- CsCl-type FeAl: r2SCAN+SOC N(E) within ~0.4 eV of EF 1.029 states/eV per atom, maximum local spin moment 0.868 Bohr magnetons, maximum absolute local orbital moment 0.047 Bohr magnetons [experiment: ordered moment 0 μB (for Fe)]
- monoclinic Ni6 Sc2 Si1 (C2/m, monoclinic): GGA-PBEsol N(E) within ~0.2 eV of EF 0.557 states/eV per atom, Voigt–Reuss–Hill shear modulus 61.00 GPa, Young's modulus E in the Hill approximation 163.4 GPa, polycrystalline Poisson's ratio ν (Hill average) 0.339, isotropic aggregate VP 6.055 km s⁻¹, transverse wave speed cT in a polycrystalline solid 2.987 km s⁻¹
- trigonal Ge1 Ni4 Si1 Sr2 (P-3m1, trigonal): GGA-PBEsol computed band-gap energy 0.00 eV
- hexagonal Bi3 O1 Se3 (P6_3/m, hexagonal), (0001)-oriented surface, 12.1 Å film: r2SCAN+rVV10 N(E) within ~0.2 eV of EF 0.366 states/eV per atom
- cubic Pt4 Sr3 Zn4 (I-43m, cubic), Ba_Sr, 8.33% Ba: r2SCAN meta-GGA N(E) within ~0.4 eV of EF 0.338 states/eV per atom
- Ag2FeSnS4 (Fmm2), Bi substituting for Sn, 1 in 4: MACE-MPA-0+D3(BJ) (machine-learned potential) substitution energy E_sub 0.62 eV
- Ra2TeH2 (I4/mmm): r2SCAN meta-GGA cell volume per atom 29.6 Å3/atom
- trigonal C1 Cr1 Mo1 N1 (P3m1, trigonal): PET-OMat-S (machine-learned potential) (remark: without LO-TO splitting) maximum zone-center phonon frequency (no LO-TO splitting) 632 cm-1
- trigonal Ag1 Bi2 Ni1 (P-3m1, trigonal): HSE06 hybrid DFT (remark: doubtful: it includes the strain energy of another functional's geometry) formation enthalpy -0.02 eV/atom
- rhombohedral Hg1 S2 Se1 Zn2 (R3m, rhombohedral), (11-20)-oriented surface, 5.9 Å film: HSE06 hybrid DFT electron affinity (EA) 3.73 eV
- hexagonal Ga4 Zr5 (P6_3/mcm, hexagonal), Ge_Ga (8-fold site), 1 in 16: r2SCAN meta-GGA unit-cell parameter a 8.394 Å, lattice parameter c 5.735 Å, average distance from the dopant site to its 8 nearest neighbors 2.732 Å, relative variation of the volume per atom 0.107 %
- cubic Ag1 In1 Zr6 (Pm-3, cubic), V_Zr⁰, 32-atom cell: HSE06 hybrid DFT N(E) within ~0.4 eV of EF 0.819 states/eV per atom